Within LDA, the (110) surface plane of ruthenium dioxide (C2/m) (9.0 Å film) is found to have an electron work function of 5.0 eV. When RuO2 (tetragonal, P42/mnm) is measured, the work function is 5.2 eV.
Within r2SCAN, the point defect As_S (site 3 of 3) in GaAg2S3 (Cc) (1 in 24) is found to have a length of lattice vector a of 6.798 Å, a b-axis length of 12.15 Å, a lattice parameter c of 6.712 Å, a doped-site bond distance d_avg, averaged over the 4 nearest neighbours of 2.505 Å and a volumetric strain based on volume per atom of 0.388 %.
The (11-20) surface plane of Cu3NiCo2 (P3m1) (4.9 Å film) was studied in HSE06, where its electronic density of states near the Fermi level (within about 0.2 eV) equals 0.262 states/eV per atom and its largest atomic spin magnetic moment equals 2.190 μB.
Within r2SCAN-L, the point defect Mo_Ge (6-fold site) in germanium nitride (I4_1/amd) (1 in 12) is found to have a net spin magnetisation per cell of 2 μB and a largest atomic spin magnetic moment of 1.618 μB.
Ta substituting for Mo in Ti6MoFe (I4/mmm) (1 in 4) was studied in PBEsol, where its electronic density of states near the Fermi level (within about 0.4 eV) equals 1.464 states/eV per atom.
Within PET-MAD-S 1.6 (machine-learned potential), InAg2AsSe4 (Aem2) is found to have an atomic volume of 28 Å3/atom.
Within rVV10, the point defect Se_S (site 4 of 4) in Sn3TaS8 (P-3m1) (1 in 24) is found to have an electronic density of states near the Fermi level (within about 0.4 eV) of 0.223 states/eV per atom.
Within HSE12s, the neutral point defect Vac_Te in a sheet of zirconium monotelluride (36-atom cell) (remark: doubtful) is found to have an ionisation energy of 3.9 eV.
Within BLYP, Hf2RuRh (P4/mmm) is found to have an elastic tensor component C13 of 155.0 GPa, an elastic tensor component C33 of 211.3 GPa, an elastic tensor component C44 of 54.27 GPa, a Poisson's ratio (Voigt–Reuss–Hill average) of 0.374, a speed of sound (longitudinal, polycrystalline) of 4.309 km s⁻¹ and a polycrystalline transverse sound velocity of 1.930 km s⁻¹.
Pd5Pt5Fe2 (C2/m) was studied in PBEsol, where its electronic density of states near the Fermi level (within about 0.4 eV) equals 0.983 states/eV per atom, its DOS spin polarization near E_F equals -10.15 % and its largest atomic spin magnetic moment equals 3.239 μB.
Within HSE06, palmierite-type strontium orthovanadate is found to have a computed largest energy gap near the Fermi level of 5.404 eV and a computed highest occupied to lowest unoccupied eigenvalue gap of 5.404 eV. In experiments on it, the band gap is 3.45 eV (powder, 295 K, UV-visible diffuse reflectance).
Within r2SCAN, a neutral H interstitial in ZnAl4O7 (C2/c) (48-atom cell) is found to have a maximum displacement of a host atom from its unrelaxed position of 0.471 Å.
Within r2SCAN+D3(BJ)-ATM, Zr4MoIr3 (I4/mmm) is found to have an electronic density of states near the Fermi level (within about 0.4 eV) of 0.437 states/eV per atom.
The neutral point defect W_Ta (14-fold site) in W4NbTa2 (Cm) (28-atom cell, from the pure elements) was studied in PBEsol, where its formation energy E_f equals -0.2 eV.
Within HSE12s, the neutral point defect Vac_P (site 1 of 3) in ordered InP0.375As0.625 (R3m) (48-atom cell) (remark: doubtful: the moment doesn't fit the electron count, so bands are partly filled on this k-mesh) is found to have a computed highest occupied to lowest unoccupied eigenvalue gap of 0.000 eV, a net spin magnetisation per cell of 0.503 μB and a largest atomic spin magnetic moment of 0.063 μB.
Within r2SCAN+rVV10, a sheet of MnGeTe3 (R-3) (1 layer) is found to have an electron work function of 5.1 eV.